Computed values

Task: estimate the r2SCAN meta-GGA result for AuInTe₂ in I-42d, #122 (remark: without LO-TO splitting).
Answer: highest phonon wavenumber at q = 0 (without LO–TO splitting) 164 1/cm

Task: estimate the MACE-MPA-0+D3(BJ) (machine-learned potential) result for ordered In₀.₁₂₅Ga₀.₈₇₅Se₀.₇₅S₀.₂₅ in P3m1, #156 (uniaxially strained by -1% along [11-20]) (remark: without LO-TO splitting).
Answer: highest phonon wavenumber at q = 0 (without LO–TO splitting) 310 1/cm

Task: estimate the DFT (PBEsol) result for TaCuGe in P63/mmc (on the lattice of ZrCuGe) (remark: without LO-TO splitting).
Answer: highest phonon wavenumber at q = 0 (without LO–TO splitting) 267 1/cm

Q: What does r2SCAN+D3(BJ) give for NbSn₂Te₂ in I4/mmm, #139 (remark: without LO-TO splitting)?
A: The highest phonon wavenumber at q = 0 (without LO–TO splitting) is 174 1/cm.

Q: What does MACE-MPA-0 (machine-learned potential) give for MoCu2 in C2/c (remark: without LO-TO splitting)?
A: The highest phonon wavenumber at q = 0 (without LO–TO splitting) is 225 1/cm.

Task: estimate the r2SCAN+D3(BJ)-ATM result for AsILi₆O₅ in F-43m, #216 (remark: without LO-TO splitting).
Answer: highest phonon wavenumber at q = 0 (without LO–TO splitting) 815 1/cm

Task: estimate the DFT (PBEsol) result for N₅Nb₂TaTi₂ in P3m1, #156 (remark: without LO-TO splitting).
Answer: highest phonon wavenumber at q = 0 (without LO–TO splitting) 632 1/cm

Task: estimate the PET-OMat-S (machine-learned potential) result for wolframite InTaO4 in P2/c (+1% biaxial strain in the (001) plane, other dimensions held) (remark: without LO-TO splitting).
Answer: highest phonon wavenumber at q = 0 (without LO–TO splitting) 763 1/cm
When unstrained InTaO4 (P2/c) is measured, the highest zone-centre phonon is 829 cm⁻¹ (powder, Raman scattering).

Task: estimate the HSE06 hybrid DFT result for F₆NiRbSb in P3, #143 (remark: without LO-TO splitting).
Answer: highest phonon wavenumber at q = 0 (without LO–TO splitting) 476 1/cm

Task: estimate the SevenNet-0 (machine-learned potential) result for MgY2O4 in Cmce (remark: without LO-TO splitting).
Answer: highest phonon wavenumber at q = 0 (without LO–TO splitting) 644 1/cm

Task: estimate the PET-OMat-S (machine-learned potential) result for As₂BaHf in R-3m, #166 (remark: without LO-TO splitting).
Answer: highest phonon wavenumber at q = 0 (without LO–TO splitting) 190 1/cm

Task: estimate the HISS result for CeO₄Sn in P4/mmm, #123 (biaxially strained by -1.5% in the (001) plane) (remark: without LO-TO splitting).
Answer: highest phonon wavenumber at q = 0 (without LO–TO splitting) 685 1/cm

Q: What does r2SCAN meta-GGA give for CaO₈Sn₃Sr in Cm, #8 (remark: without LO-TO splitting)?
A: The highest phonon wavenumber at q = 0 (without LO–TO splitting) is 626 1/cm.

Q: What does PET-MAD-S 1.6+D3(BJ) (machine-learned potential) give for MgHg6Te7 in R3m (+1.6% uniaxial strain along [0001], other dimensions held) (remark: without LO-TO splitting)?
A: The highest phonon wavenumber at q = 0 (without LO–TO splitting) is 262 1/cm.

Q: What does DFT (PBEsol) give for Cu₂S₃Ti in C2/m, #12 (remark: without LO-TO splitting)?
A: The highest phonon wavenumber at q = 0 (without LO–TO splitting) is 389 1/cm.

Q: What does MACE-MPA-0 (machine-learned potential) give for BaSrCrTaO6 in F-43m (at 6 GPa) (remark: not the ground state; without LO-TO splitting)?
A: The highest phonon wavenumber at q = 0 (without LO–TO splitting) is 831 1/cm.

Q: What does PET-MAD-S 1.6 (machine-learned potential) give for Ga₃SiSr in I4mm, #107 (remark: without LO-TO splitting)?
A: The highest phonon wavenumber at q = 0 (without LO–TO splitting) is 301 1/cm.

Q: What does r2SCAN meta-GGA give for CdPb₄SnTe₆ in P-3m1, #164 (remark: without LO-TO splitting)?
A: The highest phonon wavenumber at q = 0 (without LO–TO splitting) is 129 1/cm.

Task: estimate the r2SCAN meta-GGA result for BiInSr in P3m1, #156 (remark: without LO-TO splitting).
Answer: highest phonon wavenumber at q = 0 (without LO–TO splitting) 124 1/cm

Q: What does rVV10 give for O₄Pb₂Sn in P1, #1 (+4.5% (001) biaxial strain, out-of-plane dimension fixed) (remark: without LO-TO splitting)?
A: The highest phonon wavenumber at q = 0 (without LO–TO splitting) is 565 1/cm.

Q: What does DFT (PBEsol) give for Ni₂Pt₇ in P-31m, #162 (pressurized to 2.5 GPa) (remark: without LO-TO splitting)?
A: The highest phonon wavenumber at q = 0 (without LO–TO splitting) is 220 1/cm.

Task: estimate the DFT (PBEsol) result for Sr3Ta2O8 in R-3m (remark: without LO-TO splitting).
Answer: highest phonon wavenumber at q = 0 (without LO–TO splitting) 890 1/cm

Q: What does PET-OMAD-S (machine-learned potential) give for MgCdHgSe3 in P-4m2 (remark: without LO-TO splitting)?
A: The highest phonon wavenumber at q = 0 (without LO–TO splitting) is 299 1/cm.

Task: estimate the r2SCAN meta-GGA result for Br₆ScSnTl in P312, #149 (uniaxially strained by -0.75% along [1-100]) (remark: without LO-TO splitting).
Answer: highest phonon wavenumber at q = 0 (without LO–TO splitting) 227 1/cm

Task: estimate the vdW-DF-cx result for ordered Mg₀.₂₅Zn₀.₇₅Se₀.₅Te₀.₅ in P3m1, #156 (remark: without LO-TO splitting).
Answer: highest phonon wavenumber at q = 0 (without LO–TO splitting) 302 1/cm

Q: What does PET-OMat-S (machine-learned potential) give for As₄Ti₃ in Pnma, #62 (remark: without LO-TO splitting)?
A: The highest phonon wavenumber at q = 0 (without LO–TO splitting) is 285 1/cm.

Task: estimate the HSE12s result for Au5Al in Cmmm (remark: without LO-TO splitting).
Answer: highest phonon wavenumber at q = 0 (without LO–TO splitting) 180 1/cm

Q: What does PET-OMat-S (machine-learned potential) give for Br₂Cs₂HfI₄ in C2/m, #12 (in the Tl₂HfBr₂I₄ lattice) (remark: without LO-TO splitting)?
A: The highest phonon wavenumber at q = 0 (without LO–TO splitting) is 195 1/cm.

Q: What does r2SCAN meta-GGA give for BCaN₃Sr₂ in P4/mmm, #123 (remark: without LO-TO splitting)?
A: The highest phonon wavenumber at q = 0 (without LO–TO splitting) is 1709 1/cm.

Q: What does r2SCAN meta-GGA give for HgMg3Se3Te in P3m1 (+2.4% biaxial strain in the (11-20) plane) (remark: without LO-TO splitting)?
A: The highest phonon wavenumber at q = 0 (without LO–TO splitting) is 287 1/cm.

Q: What does DFT (PBEsol) give for Ba₃Cl₂IP₃Sr₃ in Cm, #8 (biaxially strained by -1.2% in the (001) plane) (remark: without LO-TO splitting)?
A: The highest phonon wavenumber at q = 0 (without LO–TO splitting) is 252 1/cm.

Task: estimate the DFT (PBEsol) result for cubic vanadium carbide (sheared by +3.38% between the [110] and [001] axes) (remark: without LO-TO splitting).
Answer: highest phonon wavenumber at q = 0 (without LO–TO splitting) 573 1/cm